{"compound": "BiLaNa₂S₄", "space_group": "P2/m, no. 10", "system": "+1.5% uniaxial strain along [100]", "method": "optB86b-vdW", "calculated E_g^dir [eV]": 2.152}
{"compound": "ZnAgCuSiSTe₃", "space_group": "P1, no. 1", "method": "PBEsol", "calculated E_g^dir [eV]": 0.274}
{"compound": "CdBeSe₂", "space_group": "Cm, no. 8", "system": "-2.25% biaxial strain in the (010) plane", "method": "PBEsol", "E_strain [meV/atom]": 8.530, "average of the two in-plane principal stresses (tension taken as positive) [GPa]": -2.792}
{"compound": "AlSc₄AgSe₈", "space_group": "P-42m, no. 111", "method": "PBEsol", "average volume per atom [A^3/atom]": 27.5}
{"compound": "SnFBr", "space_group": "C2/m", "method": "rVV10", "remark": "without LO-TO splitting", "highest-frequency Γ mode without LO–TO splitting [cm⁻¹]": 266}
{"compound": "Tl₂BaTe₄", "space_group": "Cccm, no. 66", "method": "HSE06", "E_f [eV atom⁻¹]": -0.71}
{"compound": "AuRhS2", "space_group": "R-3m", "method": "optB88-vdW", "average volume per atom [A^3/atom]": 19.5}
{"compound": "ordered AlAs₀.₅Sb₀.₅", "space_group": "R3m, no. 160", "method": "vdW-DF2", "electron effective mass m* [m_0]": 0.11}
{"compound": "InCuSn₂", "space_group": "P4/mmm, no. 123", "method": "r2SCAN+rVV10", "E_f [eV atom⁻¹]": 0.29}
{"compound": "NbAl5", "space_group": "P6322", "method": "PBEsol", "bulk modulus [GPa]": 110}
{"compound": "ScLuN₂", "space_group": "R3m, no. 160", "method": "PBEsol", "near-Fermi-level density of states (DOS, window half-width ≈ 0.4 eV) [states/eV per atom]": 0.056}
{"compound": "In₂Ni₃Ge", "space_group": "P6/mmm, no. 191", "system": "-2.4% biaxial strain in the (11-20) plane", "method": "HSE06", "calculated band gap [eV]": 0.00}
{"compound": "W₂InScO₈", "space_group": "P-3m1, no. 164", "method": "PET-MAD-S 1.6 (machine-learned potential)", "average volume per atom [A^3/atom]": 18.0}
{"compound": "Rb2BiIO6", "space_group": "Fm-3m", "method": "MACE-MPA-0 (machine-learned potential)", "remark": "without LO-TO splitting", "highest-frequency Γ mode without LO–TO splitting [cm⁻¹]": 608}
{"compound": "Y₄Si₃GeO₁₄", "space_group": "Pm, no. 6", "method": "r2SCAN+rVV10", "E_f [eV atom⁻¹]": -3.38}
{"compound": "CaCdSi", "space_group": "P63/mmc", "method": "LDA", "bulk modulus [GPa]": 53}
{"compound": "Zn₂Mg₂S₃Te", "space_group": "R3m, no. 160", "system": "+0.75% biaxial strain in the (0001) plane", "method": "HSE06", "calculated band gap [eV]": 1.28}
{"compound": "Al₃WHf₂", "space_group": "R-3m, no. 166", "system": "-1.5% uniaxial strain along [0001]", "method": "r2SCAN+SOC", "near-Fermi-level density of states (DOS, window half-width ≈ 0.2 eV) [states/eV per atom]": 0.573, "E_strain [meV/atom]": 3.048, "uniaxial stress (tension positive) [GPa]": -3.816}
{"compound": "MgZn3S4", "space_group": "P-43m", "method": "evGW0@PBEsol", "calculated E_g^dir [eV]": 3.726, "measured": "Zn0.75Mg0.25S (alloy, P63mc): band gap = 3.95 eV (film, 300 K, optical transmission)"}
{"compound": "OsO₂ (osmium dioxide)", "space_group": "P4₂/mnm, no. 136", "system": "+5.4% shear strain between [110] and [001]", "method": "optB86b-vdW", "near-Fermi-level density of states (DOS, window half-width ≈ 0.2 eV) [states/eV per atom]": 0.533, "E_strain [meV/atom]": 10.07, "shearing stress [GPa]": 5.489}
{"compound": "Nb₂Sc₅O₁₂", "space_group": "C2/m, no. 12", "system": "-1% biaxial strain in the (100) plane", "method": "PET-MAD-S 1.6 (machine-learned potential)", "remark": "without LO-TO splitting", "highest-frequency Γ mode without LO–TO splitting [cm⁻¹]": 787}
{"compound": "ZnCd₂PbSe₄", "space_group": "Pm, no. 6", "method": "B1WC", "calculated band gap [eV]": 1.35}
{"compound": "Zn₂BeCdS₄", "space_group": "P3m1, no. 156", "system": "+2.25% shear strain between [1-100] and [0001]", "method": "PBEsol", "static k value": 8.9}
{"compound": "Ba3Sc2ZrO9", "space_group": "P-3m1", "method": "AM05", "calculated band gap [eV]": 0.00}
{"compound": "vacancy-ordered double perovskite rubidium hexachlorostannate", "system": "+2% uniaxial strain along [001], other dimensions held", "method": "r2SCAN+D3(BJ)", "E_strain [meV/atom]": 0.856, "uniaxial stress (tension positive) [GPa]": 0.479}
{"compound": "Al₇AuBa₂", "space_group": "P-4m2, no. 115", "method": "MACE-MPA-0 (machine-learned potential)", "average volume per atom [A^3/atom]": 23.4}
{"compound": "AlLaLi₂O₄", "space_group": "I-42m, no. 121", "method": "HSE06", "calculated band gap [eV]": 6.64}
{"compound": "antiperovskite AlLa₃C", "method": "r2SCAN", "bulk modulus [GPa]": 58}
{"compound": "Zr2PtH2", "space_group": "I4/mmm", "method": "HSE06", "E_f [eV atom⁻¹]": -0.78}
{"compound": "ZrLiAsO₅", "space_group": "C2/c, no. 15", "method": "r2SCAN+rVV10", "remark": "doubtful", "orientationally averaged effective hole mass (harmonic average) [m_0]": 0.750}
{"compound": "In₂ScLaO₆", "space_group": "R-3, no. 148", "system": "on the lattice of LaAlIn2O6", "method": "HSE06", "remark": "without LO-TO splitting", "highest-frequency Γ mode without LO–TO splitting [cm⁻¹]": 674}
{"compound": "Ac₂SeSBr₂", "space_group": "P-4m2, no. 115", "method": "r2SCAN+D3(BJ)", "average volume per atom [A^3/atom]": 32.4}